When LaHf3As4 (space group P-6m2, #187) is calculated with r2SCAN+rVV10, the magnetic moment is 0.0 μ_B/atom.

When Zr11P4S24 (space group C2/m) is calculated with r2SCAN+rVV10, the volume is 22 Å3/atom.

When Sr2YCrO5 (space group P-421m, #113) is calculated with r2SCAN+U, the formation energy is -3.1 eV atom⁻¹.

When TbTiTaN4 (space group Pnma, #62) is calculated with DFT (r2SCAN), the formation energy is -1.6 eV atom⁻¹.

We ran DFT (r2SCAN) on Y2MnCo2Si5 (space group C2/c) and found that its calculated band gap is 0.0 eV.

When Ti7TaFe8 (space group Pm-3m, #221) is calculated with DFT (r2SCAN), the formation energy is -0.2 eV atom⁻¹.

When the (101) surface of allabogdanite (Fe2P) (space group Pnma) is calculated with DFT (r2SCAN), the workfunction is 4.5 eV.

We ran r2SCAN+rVV10 on BiMg3O5 (space group P-1, #2) (spin polarisation off) and found that its formation energy is -2.3 eV atom⁻¹.

When magnesium cyanamide (space group R-3m, #166) is calculated with r2SCANh, the magnetic moment is 0.0 μ_B/atom.

When CsK2LiGe3Si (space group Pnma, #62) is calculated with hybrid DFT (HSE06), the calculated band gap is 1.9 eV.

We ran r2SCAN+U on Cu2O(SO4) (space group C2/m) and found that its formation energy is -1.2 eV atom⁻¹. As measured, Cu2O(SO4) (C2/m) has a formation enthalpy of -223.8 kcal/mol (single crystal, 298 K).

When Zr3Cu5 (space group P21) is calculated with DFT (r2SCAN), the density is 7.78 g/cc, the E_compound − E_competing phases is 45 meV atom⁻¹, the cohesive energy is 4.71 eV atom⁻¹ and the DOS(E_F) is 0.66 per eV per atom.

We ran DFT (r2SCAN) on RhNbO4 (space group P-421m, #113) and found that its volume is 11 Å3/atom.

We ran DFT (r2SCAN) on Ba2Ag2WTe5 (space group P-1, #2) and found that its volume is 32 Å3/atom.

We ran r2SCAN+rVV10 on InHfSbS5 (space group Pnma, #62) and found that its formation energy is -1.0 eV atom⁻¹.

We ran DFT (r2SCAN) on VPd5S (space group P4/mmm, #123) and found that its magnetic moment is 0.0 μ_B/atom.

When Li4Nb4WMo4B27 (space group P31m, #157) is calculated with DFT (r2SCAN), the density is 6.01 g/cc, the cohesive energy is 6.30 eV atom⁻¹ and the DOS(E_F) is 0.08 per eV per atom.

When Fe2P3O10Cl (space group C2) is calculated with DFT (r2SCAN), the density is 2.60 g/cc, the E_compound − E_competing phases is 29 meV atom⁻¹ and the cohesive energy is 5.12 eV atom⁻¹.

When La3B2 (space group P-31m, #162) is calculated with DFT (r2SCAN) (remark: the magnetic order is undecided), the magnetic moment is 0.0 μ_B/atom.

When CaZr5C3 (space group P-1, #2) is calculated with DFT (r2SCAN), the density is 4.96 g/cc, the E_compound − E_competing phases is 59 meV atom⁻¹, the cohesive energy is 6.61 eV atom⁻¹ and the DOS(E_F) is 0.39 per eV per atom.

We ran DFT (r2SCAN) on YFe5CoNi3Si4 (space group Ima2) and found that its density is 6.69 g/cc, its E_compound − E_competing phases is 134 meV atom⁻¹, its cohesive energy is 5.00 eV atom⁻¹ and its DOS(E_F) is 0.63 per eV per atom.

We ran DFT (r2SCAN) on Th4Pt3AuCdBi (space group Pm, #6) and found that its bulk modulus B is 113 GPa.

We ran DFT (r2SCAN) on Y3TiPd12 (space group Im-3m, #229) and found that its volume is 17 Å3/atom.

We ran r2SCAN+rVV10 on defect chalcopyrite zinc gallium telluride and found that its bulk modulus B is 37 GPa. In experiments on ZnGa2Te4 (alloy, I-42m), the bulk modulus is 39.8 GPa (295 K, diamond-anvil X-ray diffraction to 12.1 GPa).

We ran G0W0@r2SCAN on barium titanium germanate (space group P4bm, #100) and found that its G0W0-corrected r2SCAN minimum direct band gap is 6.35 eV and its energy difference between the lowest direct and fundamental quasiparticle gaps (G₀W₀, r²SCAN starting point) is 0.09 eV.

When TiGeO4 (space group Cmmm, #65) is calculated with r2SCAN, Reuss's bound at 300 K, the bulk modulus in the Reuss approximation at T = 300 K from the r2SCAN meta-GGA is 223.9 GPa.

We ran r2SCAN+rVV10 on HfRu2Te6 (space group Pbca, #61) and found that its formation energy is -0.4 eV atom⁻¹.

We ran r2SCAN+U on Ni2InGaO5 (space group P-1, #2) and found that its magnetic moment is 0.1 μ_B/atom.

We ran hybrid DFT (HSE06) on ZnAl2Se4 (space group P3m1) and found that its calculated band gap is 0.9 eV. Measurements on ZnAl2Se4 (I-4) find a band gap of 3.52 eV (13 K, optical energy gap).

When SrRu4O12 (space group Im-3) is calculated with DFT (r2SCAN) (remark: the magnetic order is undecided), the highest magnetic moment on any atom is 0.95 Bohr magnetons, the saturation magnetic polarisation J_s is 0.23 T, the abs((N_↑ − N_↓)/(N_↑ + N_↓)) at E_F is 98 % and the energy by which FM order is favored over the best competing order is -64 meV per magnetic atom.

When ZnMn3Te4 (space group I-42m) is calculated with r2SCAN+rVV10, the magnetic moment is 0.0 μ_B/atom.

When NiMo2O7 (space group P-1, #2) is calculated with r2SCAN+U+rVV10, the density is 4.17 g/cc and the E_compound − E_competing phases is 48 meV atom⁻¹.